1. indium gold arsenide InAuAs2 in #12, under biaxial strain of +1.6% in the (001) plane: r²SCAN cell volume per atom 22.7 Å³ per atom
2. sulphur (S) in #92, at 4 gigapascals: HSE06+D3(BJ) enthalpy with the P42/mnm phase taken as zero 35.21 meV atom⁻¹
3. GeNi2S4 in #227: TASK density of electronic states g(E) within roughly 0.4 eV on either side of the Fermi level 0.725 states/eV per atom
4. W-Ru-Ni compound W2Ru5Ni in #38, under biaxial strain of -2% in the (001) plane: HSEsol calculated E_gap 0.00 eV
5. ordered Ta0.5Nb0.5Pt4 in #65: PET-OMAD-S (machine-learned potential) enthalpy of formation -0.34 eV per atom
6. Ag12Sn3Au in Fmm2: PET-MAD-S 1.6 (machine-learned potential) enthalpy of formation 0.01 eV per atom
7. strontium peroxide (SrO2) in #62, at 10 gigapascals: PBEsol+D3 effective mass of electrons 1.13 m_e
8. Co-Au-In compound CoAu2In2 in #164: r²SCAN cell volume per atom 19.9 Å³ per atom
9. CoNiAg2 in P-6m2: EAM (force field) cell volume per atom 14.4 Å³ per atom
10. ordered SrMg0.5Hg1.5 in #8: r²SCAN bulk modulus 36 GPa
11. indium gallium aluminum oxide In2GaAlO6 in #8: SevenNet-0 (machine-learned potential) enthalpy of formation -1.91 eV per atom
12. magnesium copper arsenide MgCuAs in #109: MACE-MPA-0 (machine-learned potential) minimum optical phonon frequency ω_min at the Γ point (imaginary modes negative) 48.82 cm-1
13. S4Se4Sn3Ti in #6, -3% uniaxial deformation along [010]: rev-vdW-DF2 cell volume per atom 23.7 Å³ per atom
14. CoMoNi2Si4W in #5, C2 chemical order, 100% hetero-pairs: r²SCAN theoretical density 7.549 g/cm³, average nearest-neighbor distance ⟨dNN⟩ 2.331 Å, lattice constant a 6.685 Å, b-axis lattice constant 12.16 Å, lattice constant c 6.688 Å, β (conventional cell) 113.1 deg
15. actinium chromium aluminum oxide Ac2CrAlO6 in #123: HSE (remark: not the ground state) cell volume per atom 11.8 Å³ per atom
16. Nb2Sb4Sn4TaV in #107: PBEsol+DMFT largest screened d-shell local moment in the paramagnetic phase 0.839 μ_B, largest instantaneous d-shell moment m_inst 2.119 μ_B, quasiparticle mass enhancement 1.338
17. CsKSeTe in #156: GGA-PBEsol enthalpy of formation -0.88 eV per atom
18. cadmium tin mercury telluride Cd2Sn2HgTe5 in #8: GGA-PBEsol enthalpy of formation -0.25 eV per atom
19. sodium hexafluoroiridate(IV) (Na2IrF6) in #162, at 5 gigapascals: PBEsol+SOC largest atomic spin magnetic moment 0.204 μ_B, largest magnitude of the atomic orbital moment μL 0.405 μ_B
20. cesium strontium antimonide CsSrSb in #194: GGA-PBEsol cell volume per atom 37.6 Å³ per atom
21. Co-Pd compound Co5Pd3 in #25: GGA-PBEsol lattice constant a 2.598 Å, b-axis lattice constant 8.357 Å, lattice constant c 4.472 Å, theoretical density 10.50 g/cm³, average nearest-neighbor distance ⟨dNN⟩ 2.486 Å
22. LiVRuSi in F-43m: HSE effective mass of electrons 0.62 m_e
23. CsCl-type thallium(I) bromide: DD-r2SCANH calculated E_gap 3.18 eV [measured: band gap 2.68 eV (cubic, 298 K)]
24. ε-titanium monoxide, under biaxial strain of +0.75% in the (0001) plane: vdW-DF3-opt1 (remark: doubtful: the average over energy may be far from the value at the Fermi level itself, and can even change the other way) density of electronic states g(E) within roughly 0.2 eV on either side of the Fermi level 0.155 states/eV per atom
25. manganese oxide MnO4 in #10, spins antiparallel between neighbouring (100) planes: rev-vdW-DF2 cell volume per atom 10.4 Å³ per atom
26. tetragonal BTO in #99, -1.2% uniaxial deformation along [110]: GGA-PBEsol (remark: without LO-TO splitting) highest phonon wavenumber at q = 0 (without LO–TO splitting) 522 cm-1 [measured: unstrained BaTiO3 (P4mm): highest zone-centre phonon 515 cm⁻¹ (single crystal, Raman)]
27. lead tin sulfide Pb5SnS6 in #10, at 1.5 gigapascals: GGA-PBEsol cell volume per atom 24.7 Å³ per atom
28. calcium bismuth titanium oxide CaBi2TiO6 in #187, in the unit cell of CaBi2HfO6: HSE calculated E_gap 1.44 eV
29. Hf-Ru-Sn compound HfRu6Sn in #123: GGA-PBEsol enthalpy of formation 0.05 eV per atom
30. monoclinic wolframite scandium niobate: HSE06+BSE exciton binding energy (lowest direct state) 0.832 eV, excitation energy of the lowest-lying bright excitonic state 4.463 eV, n_BSE(589 nm) 2.300
31. yttrium vanadium oxide Y2V2O7 in #227: r²SCAN cell volume per atom 11.4 Å³ per atom
32. barium strontium antimonide Ba2SrSb2 in #164: LDA elastic modulus C44 15.33 GPa, Voigt-Reuss-Hill Poisson ratio ν_VRH 0.321, aggregate compressional wave velocity VP 3.126 km s⁻¹, vt (polycrystal) 1.606 km s⁻¹, Debye temperature (elastic) 157.0 K